Calculated properties

Q: What does PBE+D3(BJ) give for trigonal Nb2Mo2S5Se3 (space group P3m1) (+1.6% biaxial strain in the (0001) plane)?
A: The calculated band gap is 0.00 eV.

Q: What does r²SCAN0 give for cubic SrTiO3 (+1.5% uniaxial strain along [001], other dimensions held)?
A: The calculated band gap is 4.19 eV.
Measurements on unstrained SrTiO3 (perovskite, Pm-3m) find a band gap of 3.25 eV (indirect).

Task: estimate the DFT-PBE result for Cs2RbI3 (space group I4/mmm) (+3% uniaxial strain along [001], other dimensions held).
Answer: calculated band gap 3.69 eV

Q: What does PBE0@PBE give for LiBS2 (space group P3m1)?
A: The calculated band gap is 2.39 eV.

Q: What does PBE0@PBE give for trigonal In3GaSe2S2 (space group P3m1) (-1.5% biaxial strain in the (0001) plane)?
A: The calculated band gap is 2.07 eV.

Q: What does DFT-HSE06 give for tetragonal SrCaZrTiO6 (space group I-4)?
A: The calculated band gap is 4.56 eV.

Task: estimate the DFT (LDA) result for hexagonal TaTiN2 (space group P-6m2).
Answer: calculated band gap 0.00 eV

Q: What does DFT-r2SCAN give for Sn2C3Si3 (space group Cm) (+1.5% uniaxial strain along [001])?
A: The calculated band gap is 0.00 eV.

Task: estimate the PBE0@PBE result for cubic BaSrHf2O6 (space group Fm-3m).
Answer: calculated band gap 6.16 eV

Q: What does DFT-PBEsol give for monoclinic ordered AlP0.625As0.375 (space group Pm) (on the lattice of Ga8P5As3)?
A: The calculated band gap is 1.65 eV.

Task: estimate the DFT-HSE06 result for orthorhombic NaScSe2O6 (space group Pnma) (+6.75% shear strain between [010] and [100]).
Answer: calculated band gap 5.29 eV
In experiments on unstrained NaScSe2O6 (Pnma), the optical gap is 5.5 eV (298 K, UV-vis diffuse reflectance).

Q: What does optB88-vdW give for MnFePtPd9 (space group P3m1)?
A: The calculated band gap is 0.00 eV.

Q: What does DFT-PBE give for BaMnPd2 (space group P4/mmm)?
A: The calculated band gap is 0.00 eV.

Task: estimate the r²SCAN+D3(BJ) result for HfGeO4 (space group Cmmm).
Answer: calculated band gap 2.29 eV

Task: estimate the DFT-HSE06 result for 2H-WS2 (space group P63/mmc).
Answer: calculated band gap 1.52 eV
In experiments on it, the band gap is 1.35 eV (layer-type).

Q: What does DFT-PBEsol give for monoclinic CuGaSiO4 (space group Cc)?
A: The calculated band gap is 0.73 eV.